First-principles data

Crystal	Symmetry	Case	measured	Method	Remark	Result
BaFe2Al9	P6/mmm	-	band gap = 0 eV (hexagonal BaFe2Al9 type, metallic, no gap)	DFT (r2SCAN)	-	calculated VBM–CBM gap 0.00 eV
Hf4ZrC2N3	Imm2	(010) face, film thickness 6.9 Å	-	DFT (PBE)	doubtful	density of states within about 0.2 eV of the Fermi energy 0.252 states/eV per atom
Mg4PBr5	P-62m	(10-10) surface, 20.4 Å film	-	DFT (r2SCAN)	-	γ_surf 0.13 J m⁻²
SnSiC2	P-4m2	-	-	DFT (PBEsol)	-	unit cell dimension a 3.304 Å; lattice constant c 4.719 Å
gallium yttrium oxide GaYO3	R-3c	-	-	MACE-MPA-0 (machine-learned potential)	-	cell volume per atom 11.4 Å3/atom
PtPdGeSi	Pmc21	neutral Pd vacancy, 32-atom cell, from the pure elements	-	DFT (PBE)	-	formation energy 1.83 eV
Sc3InN4	Pmmm	-	-	DFT (PBE)	-	cell volume per atom 12.0 Å3/atom
ordered Sc0.5Al0.5N	P4/mmm	neutral native N interstitial (N(i)), periodic cell with 32 atoms	-	hybrid DFT (HSE06)	-	calculated highest occupied to lowest unoccupied eigenvalue gap 0.586 eV; total magnetization of the cell 1 μ_B; largest local magnetic moment (spin contribution) 0.240 μ_B
Cs-Rb-Ga compound Cs2RbGa9	I-4m2	-	-	DFT (PBEsol)	doubtful: it includes the strain energy of another functional's geometry	mixing enthalpy with respect to I-4m2 RbGa3 and I-4m2 CsGa3 -0.951 meV atom⁻¹
Al2InGa9Se3S9	P31m	-	-	PBE+D3(BJ)	-	mass density 3.998 g/cc; mean nearest-neighbor separation 2.381 Å; unit cell dimension a 6.341 Å; lattice constant c 15.77 Å; mean separation ⟨d⟩ between indium and its 4 closest neighbors 2.563 Å; mean separation ⟨d⟩ between aluminum and its 4 closest neighbors 2.355 Å
Sn3S2Se4	P3m1	-	-	PBE+D3(BJ)	-	unit cell dimension a 3.777 Å; lattice constant c 17.96 Å
Zr3TiO8	I-42m	neutral H interstitial, 24-atom cell, from the pure elements	-	SevenNet-l3i5 (machine-learned potential)	-	formation energy 1.43 eV
MnZnS2	P4/mmm	-	-	DFT (r2SCAN)	-	total magnetic moment per atom 1.19 μ_B/atom
Ti2WSi6	C2/m	(001) surface, 9.1 Å film	-	DFT (PBEsol)	-	mean nearest-neighbor separation 2.565 Å; height difference between the highest and lowest nuclei in the film 7.794 Å; closest atom–atom distance 2.528 Å
Co-Rh-Cu-Al compound CoRh2CuAl8	Cmmm	-	-	WC	-	calculated VBM–CBM gap 0.00 eV
Mn-Co compound MnCo	P-6m2	(11-20) face, film thickness 4.9 Å	-	DFT (PBEsol)	doubtful	total magnetic moment per atom 0.74 μ_B/atom